B3LYP run on potassium chromate (space group Pnma) finished: lattice constant a = 7.786 Å, lattice constant b = 6.119 Å, lattice constant c = 10.480 Å; vs lab value: a = 7.663, b = 5.922, c = 10.388 Å (diffraction, on the paper's own axes)
r²SCAN run on Pt (space group Fm-3m) finished: lattice constant a = 3.940 Å; vs lab value: a = 3.92 Å (cubic)
MS2 run on barium orthotitanate (space group P2₁/c) finished: lattice constant a = 6.137 Å, lattice constant b = 7.670 Å, lattice constant c = 11.850 Å, cell angle β = 117.42 degrees
HSE06+D3 run on CsCl-type YRh finished: lattice constant a = 3.351 Å; vs lab value: a = 3.41 Å (CsCl type, 298 K)
PBE run on SrMg₃SiN₄ (space group I4₁/a) finished: lattice constant a = 11.617 Å, lattice constant c = 13.635 Å; vs lab value: a = 11.495, c = 13.512 Å (293 K, diffraction)
vdW-DF2 run on lead chromate (space group P2₁/c) finished: lattice constant a = 7.054 Å, lattice constant b = 7.657 Å, lattice constant c = 8.956 Å, cell angle β = 127.24 degrees; vs lab value: b = 7.406 Å (4.5 K, time-of-flight neutron powder diffraction, on the paper's own axes)
revPBE run on Ni₂TiAl (space group Fm-3m) finished: lattice constant a = 5.934 Å; vs lab value: a = 5.85 Å (L2_1 (Heusler))
r²SCAN run on cubic lutetium dihydride finished: lattice constant a = 4.993 Å; vs lab value: a = 5.033 Å (fluorite type)
RPBE run on In(OH)3 (space group R-3) finished: lattice constant a = 11.651 Å, lattice constant c = 7.055 Å
HSE06 run on SmBiW2O9 (space group Pnma) finished: lattice constant a = 32.533 Å, lattice constant b = 5.675 Å, lattice constant c = 4.000 Å; vs lab value: a = 32.38, b = 5.664, c = 3.996 Å (293 K, diffraction, on the paper's own axes)
PBE+D3 run on sulvanite copper niobium sulfide (space group P-43m) finished: lattice constant a = 5.414 Å; vs lab value: a = 5.501 Å (powder XRD)
PBE0 run on Ba2In2Se5 (space group Pbca) finished: lattice constant a = 12.384 Å, lattice constant b = 13.801 Å, lattice constant c = 13.319 Å; vs lab value: a = 12.225, b = 13.657, c = 13.182 Å (diffraction, on the paper's own axes)
AM05 run on Cr3Si-type Mo₃Al finished: lattice constant a = 4.915 Å; vs lab value: a = 4.95 Å (A15)
BEEF-vdW run on delta-molybdenum mononitride (space group P6₃mc) finished: lattice constant a = 5.759 Å, lattice constant c = 5.676 Å; vs lab value: a = 5.725, c = 5.608 Å (hexagonal, superstructure cell with doubled axes)
r2SCANh run on GdCd₄O(BO₃)₃ (space group Cm) finished: lattice constant a = 7.917 Å, lattice constant b = 15.676 Å, lattice constant c = 3.523 Å, cell angle β = 100.15 degrees
revTPSS run on osmium tetroxide (space group C2/c) finished: lattice constant a = 10.426 Å, lattice constant b = 5.518 Å, lattice constant c = 10.033 Å, cell angle β = 116.74 degrees
SCAN run on β-gallium(II) sulfide finished: lattice constant a = 3.591 Å, lattice constant c = 15.999 Å; vs lab value: a = 3.586 Å (GaS type)
BEEF-vdW run on monoclinic arsenic telluride finished: lattice constant a = 15.073 Å, lattice constant b = 4.085 Å, lattice constant c = 10.350 Å, cell angle β = 94.97 degrees; vs lab value: a = 14.4 Å (300 K, on the paper's own axes)
BLYP run on Ni₃₁Si₁₂ (space group P321) finished: lattice constant a = 6.770 Å, lattice constant c = 12.564 Å; vs lab value: a = 6.667, c = 12.277 Å (γ, Ni31Si12 type)
revTPSS run on thallium bismuth telluride (space group R-3m) finished: lattice constant a = 4.519 Å, lattice constant c = 23.681 Å; vs lab value: a = 4.526, c = 23.12 Å (X-ray diffraction)
vdW-DF3-opt2 run on K (space group Im-3m) finished: lattice constant a = 5.170 Å; vs lab value: a = 5.23 Å
vdW-DF2 run on MgCu2-type NdPt₂ finished: lattice constant a = 8.052 Å; vs lab value: a = 7.694 Å (C15 Cu2Mg type)
AM05 run on alpha-magnesium finished: lattice constant a = 3.169 Å, lattice constant c = 5.196 Å; vs lab value: a = 3.209, c = 5.21 Å (298 K, phase in as-cast Y-containing Mg-Ni-Cu alloy, XRD Rietveld refinement)
r2SCANh run on antifluorite rubidium oxide finished: lattice constant a = 6.731 Å; vs lab value: a = 6.742 Å (cubic)